Formula	Space group	System	Theory	Remark	Result	expt.
Cd₃Zn₂S₅ (cadmium zinc sulfide)	Cm	-	r²SCAN	-	calculated maximum gap around the Fermi energy 1.834 eV; calculated highest occupied to lowest unoccupied eigenvalue gap 1.834 eV	-
Cs₂HgO₂ (cesium mercury oxide)	I4/mmm	neutral oxygen vacancy defect, 25-atom supercell at -2% (001) epitaxial strain	PBE	-	calculated maximum gap around the Fermi energy 1.532 eV; calculated highest occupied to lowest unoccupied eigenvalue gap 1.532 eV	-
rock-salt LiBr	-	-	HSE06@PBE	-	calculated maximum gap around the Fermi energy 6.123 eV; calculated highest occupied to lowest unoccupied eigenvalue gap 6.123 eV	band gap 7.6 eV
BiSb₃Te₆	Cm	neutral antimony vacancy defect (site 1 of 3), supercell size: 30 atoms	PBE+D3(BJ)	-	calculated maximum gap around the Fermi energy 0.326 eV; calculated highest occupied to lowest unoccupied eigenvalue gap 0.000 eV	undoped BiSb3Te6 (alloy, R-3m): band gap 0.17 eV (FTIR absorption edge)
Ga3PAs2	P3m1	-	vdW-DF	-	calculated maximum gap around the Fermi energy 0.639 eV; calculated highest occupied to lowest unoccupied eigenvalue gap 0.639 eV	-
Mg₂SnGeO₆	R3	-	revPBE+D3	-	calculated maximum gap around the Fermi energy 3.334 eV; calculated highest occupied to lowest unoccupied eigenvalue gap 3.334 eV	-
BiSb₃Se₂Te₄	-	neutral selenium vacancy defect (next to 1 Bi and 5 Sb) in a sheet, supercell size: 20 atoms	HSE06@PBE	-	calculated maximum gap around the Fermi energy 0.570 eV; calculated highest occupied to lowest unoccupied eigenvalue gap 0.532 eV	-
pyrochlore In₂Ge₂O₇	-	neutral oxygen vacancy defect (4-fold site), supercell size: 44 atoms	HSE06@PBE	-	calculated maximum gap around the Fermi energy 2.282 eV; calculated highest occupied to lowest unoccupied eigenvalue gap 2.282 eV	undoped In2Ge2O7 (C2/m): band gap 4.43 eV
WSe₂ (tungsten selenide)	P6₃/mmc	neutral interstitial lithium atom, 24-atom supercell at -4.5% (0001) epitaxial strain	optB88-vdW	-	calculated maximum gap around the Fermi energy 1.003 eV; calculated highest occupied to lowest unoccupied eigenvalue gap 0.000 eV	undoped WSe2 (P63/mmc): band gap 1.2 eV (indirect)
alpha-cristobalite SiO2	P41212	neutral O vacancy, 24-atom cell	HSE06@PBE	-	calculated maximum gap around the Fermi energy 6.907 eV; calculated highest occupied to lowest unoccupied eigenvalue gap 6.907 eV	undoped SiO2 (amorphous, fused silica): band gap 9.0 eV (298 K)
Ga4AlAs5	R3m	-	PBEsol	-	calculated maximum gap around the Fermi energy 0.591 eV; calculated highest occupied to lowest unoccupied eigenvalue gap 0.591 eV	Al0.2Ga0.8As (alloy, F-43m): band gap 1.76 eV (film, low temperature, -400 mV bias, photocurrent onset)
GeC₇	P-43m	neutral carbon vacancy defect (next to 4 C), supercell size: 32 atoms	HSEsol	-	calculated maximum gap around the Fermi energy 1.465 eV; calculated highest occupied to lowest unoccupied eigenvalue gap 1.465 eV	-
Cs2HfCl6	Fm-3m	Se substituting for Cl, 1 in 24	vdW-DF-cx	-	calculated maximum gap around the Fermi energy 2.766 eV; calculated highest occupied to lowest unoccupied eigenvalue gap 0.000 eV	undoped Cs2HfCl6 (Fm-3m): optical gap 5.6 eV (powder, photoluminescence excitation maximum of the intrinsic 375 nm emission)
MgCd2ZnS4	Pm	Cl substituting for S (next to 3 Cd and 1 Zn), 25% Cl	WC	-	calculated maximum gap around the Fermi energy 0.563 eV; calculated highest occupied to lowest unoccupied eigenvalue gap 0.000 eV	-
Pb3Ti2SnO9	P4mm	neutral H interstitial, 30-atom cell	HSE06	doubtful	calculated maximum gap around the Fermi energy 0.784 eV	-
defect chalcopyrite ZnIn₂Se₄	-	neutral zinc on the indium site (site 1 of 2), supercell size: 35 atoms	MS2	-	calculated maximum gap around the Fermi energy 1.384 eV; calculated highest occupied to lowest unoccupied eigenvalue gap 0.000 eV	undoped ZnIn2Se4 (defect chalcopyrite, I-4): band gap 1.82 eV (photoelectric)